According to rev-vdW-DF2, zinc-blende GaAs (space group F-43m) has a K0 of 59 GPa. As measured, it has a bulk modulus of 76 GPa (polycrystal, 298 K).
At the DFT-r2SCAN level, ThRhSi3 (space group I4mm) shows a unit cell dimension a of 4.261 angstrom, a length of lattice vector c of 9.665 angstrom, a ρ_calc of 7.931 g/cc, a mean nearest-neighbour distance of 2.522 angstrom and a shortest interatomic distance of 2.370 angstrom.
According to HSE06@PBE, a (100)-oriented SrZnNF surface (space group P4/nmm) (7.3 Å film) has a computed band-gap energy of 2.10 eV.
At the PBE0@PBE level, a (010)-oriented GeSiO4 surface (space group Pc) (10.2 Å film) shows an ionization potential (IP) of 9.74 eV.
At the DFT-HSE06 level, the (110) surface of chalcopyrite CuGaSe2 (space group I-42d) (6.0 Å film) shows an ionization potential (IP) of 6.07 eV.
At the PET-OMAD-S (machine-learned potential) level, HfSnS4 (space group Imma) shows a volume of 22.7 Å3/atom.
At the DFT-PBE level, antiferrodistortive strontium titanate (remark: doubtful: it includes the strain energy of another functional's geometry) shows a formation enthalpy of -3.13 eV/atom. In experiments on SrTiO3 (perovskite, Pm-3m), the formation enthalpy is -3.44 eV/atom (298 K).
At the DFT (LDA) level, Sb2Se3 (space group Pnma) (remark: doubtful: the k-points may have missed a band edge, or a crossing of bands) shows a computed band-gap energy of 0.81 eV. Measurements on it find a band gap of 1.2 eV (300 K).
According to DFT-PBEsol, a (110) film of CdO (about 8 Å thick, with Hg for the outermost Cd) has a computed band-gap energy of 0.00 eV.
According to DFT-r2SCAN, a neutral Ni monovacancy (site 1 of 3) in Fe3CoNi8 (space group Cmmm) (24-atom cell, from the pure elements) (remark: doubtful: it includes the strain energy of another functional's geometry) has a formation enthalpy of 2.07 eV.
At the r²SCAN+rVV10 level, a (001)-oriented ε-dititanium nitride surface (4.5 Å film) shows a computed band-gap energy of 0.00 eV.
According to DFT-r2SCAN, a neutral Hg antisite on the Cd site (site 2 of 2) in Cd2HgZnTe4 (space group P3m1) (32-atom cell) has a mean outward relaxation of the nearest neighbours around the defect of 0.007 angstrom and a largest host-atom relaxation distance of 0.020 angstrom.
At the PET-MAD-S 1.6 (machine-learned potential) level, Hf4S5Se2Te (space group Cm) shows a volume of 24.7 Å3/atom.
According to PW91, FeSi-type manganese monosilicide has a magnetization M of 0.47 μB per atom. In the lab, it shows a saturation moment per atom of 0.2 μB (cubic B20, single crystal, SQUID magnetometry).
At the HSE06@PBE level, a (10-10)-oriented wurtzite beryllium oxide surface (space group P63mc) (4.7 Å film) shows an ionization potential (IP) of 8.25 eV.
According to WC, a (001)-oriented AuIn2Sn2 surface (space group C2/m) (19.1 Å film) has an electronic density of states near the Fermi level (within about 0.2 eV) of 0.487 states/eV per atom.
At the PBE+D3(BJ) level, a neutral Se monovacancy in NbWS3Se (space group P3m1) (24-atom cell) shows a mean outward relaxation of the nearest neighbours around the defect of 0.118 angstrom and a largest host-atom relaxation distance of 0.269 angstrom.
At the MACE-MPA-0 (machine-learned potential) level, CaGa3Si (space group I4mm) shows a formation enthalpy of -0.28 eV/atom.
According to DFT-PBEsol, a two-dimensional crystal of indium monotelluride (InTe) has a CBM depth below vacuum of 3.85 eV.
At the DFT-r2SCAN level, Bi substituting for Mo in WMoS4 (space group P-3m1) (1 in 8) shows a largest atomic spin magnetic moment of 0.185 μ_B.
According to DFT-r2SCAN, the (110) surface of half-Heusler ScAuSn (space group F-43m) (20.7 Å film) has a work function φ of 4.08 eV.
At the DFT (LDA) level, a two-dimensional crystal of orthorhombic germanium monosulfide (1 layer) shows an ionization potential (IP) of 5.25 eV. As measured, GeS (orthorhombic (GeS-type, Pnma)) has an ionisation energy of 5.7 eV (photoemission).
At the DFT-PBEsol level, a (100)-oriented ZrPtGe2 surface (space group Pmn21) (8.2 Å film) shows a mean nearest-neighbour distance of 2.591 angstrom, a separation of the film's two opposite outermost atomic planes of 6.457 angstrom and a shortest interatomic distance of 2.480 angstrom.
According to DFT-PBE, a (11-20)-oriented film of Al4C2Si (about 7 Å thick (on the ordered crystal's own axes)) has a CBM depth below vacuum of 3.84 eV.